When MnFe2Co (space group I4/mmm) is calculated with r2SCAN (remark: doubtful: it relaxed to a cell whose proportions differ from the given one's by over 8%), the cell volume per atom is 12.3 Å³/atom.
When Tl2MnCl5Br (space group I4mm) is calculated with r2SCAN, the cell volume per atom is 26.6 Å³/atom.
We ran PBEsol on SrSc2O4 (space group P2_1/m) and found that its cell volume per atom is 13.6 Å³/atom.
We ran r2SCAN on Sc4As3S (space group Cmmm) (+2% biaxial strain parallel to (001)) and found that its cell volume per atom is 20.4 Å³/atom.
We ran r2SCAN on antifluorite Li2Te (space group Fm-3m) and found that its cell volume per atom is 23.0 Å³/atom. As measured, it has a volume of 22.93 Å³/atom (diffraction).
We ran LDA+SOC on In4Sb3Bi (space group P-43m) (+4.5% biaxial strain parallel to (001)) and found that its cell volume per atom is 35.5 Å³/atom.
We ran LDA on ScHfRuNi (space group F-43m) and found that its cell volume per atom is 15.4 Å³/atom.
We ran LDA on Sc4CuAg3 (space group Im-3m) and found that its cell volume per atom is 18.0 Å³/atom.
We ran r2SCAN+D3(BJ)-ATM on GaAl3BAs5 (space group R3m) (-2.25% biaxial strain parallel to (0001)) and found that its cell volume per atom is 20.1 Å³/atom.
We ran HSE06 on BaAl2O4 (space group P6_322) and found that its cell volume per atom is 14.9 Å³/atom. When it is measured, the volume is 14.88 Å³/atom (diffraction).
When La3ScO (space group Pm-3m) is calculated with PBEsol, the cell volume per atom is 25.5 Å³/atom.
When LaYPt2 (space group Amm2) (-0.8% biaxial strain parallel to (001)) is calculated with HSE06, the cell volume per atom is 23.5 Å³/atom.
We ran r2SCAN on MgTaN2 (space group I41/amd) and found that its cell volume per atom is 10.2 Å³/atom.
We ran PBEsol on CsKWO2F4 (space group Cm) (+3% biaxial strain in the (001) plane) (remark: doubtful: two programs disagree under PBEsol) and found that its cell volume per atom is 19.1 Å³/atom.
When In5AlAs6 (space group P3m1) is calculated with PET-MAD-S 1.6 (machine-learned potential), the cell volume per atom is 27.5 Å³/atom.
When MnCo (space group Pm-3m) (+1.2% biaxial strain parallel to (110)) is calculated with HSE06 (remark: doubtful), the cell volume per atom is 13.9 Å³/atom.
When Ga4Te5Se (space group Cm) is calculated with r2SCAN+D3(BJ), the cell volume per atom is 30.7 Å³/atom.
When ScZr5 (space group P-62m) is calculated with LAK, the cell volume per atom is 24.9 Å³/atom.
When Sc2CoIn (space group P4/mmm) (-1.5% biaxial strain parallel to (100)) is calculated with HSE06, the cell volume per atom is 19.2 Å³/atom.
We ran AM05 on ZrPdCu4 (space group F-43m) and found that its cell volume per atom is 13.2 Å³/atom.
When Sc2SbSe (space group R-3m) is calculated with SOGGA, the cell volume per atom is 21.8 Å³/atom.
When Ni2SnO4 (space group Fd-3m) is calculated with MACE-MPA-0 (machine-learned potential) (remark: not the ground state), the cell volume per atom is 11.4 Å³/atom.
We ran MACE-MPA-0 (machine-learned potential) on RbMoSO6 (space group P312) and found that its cell volume per atom is 14.9 Å³/atom.
When Hf2PbGeO8 (space group Cmmm) is calculated with PET-MAD-S 1.6 (machine-learned potential), the cell volume per atom is 12.0 Å³/atom.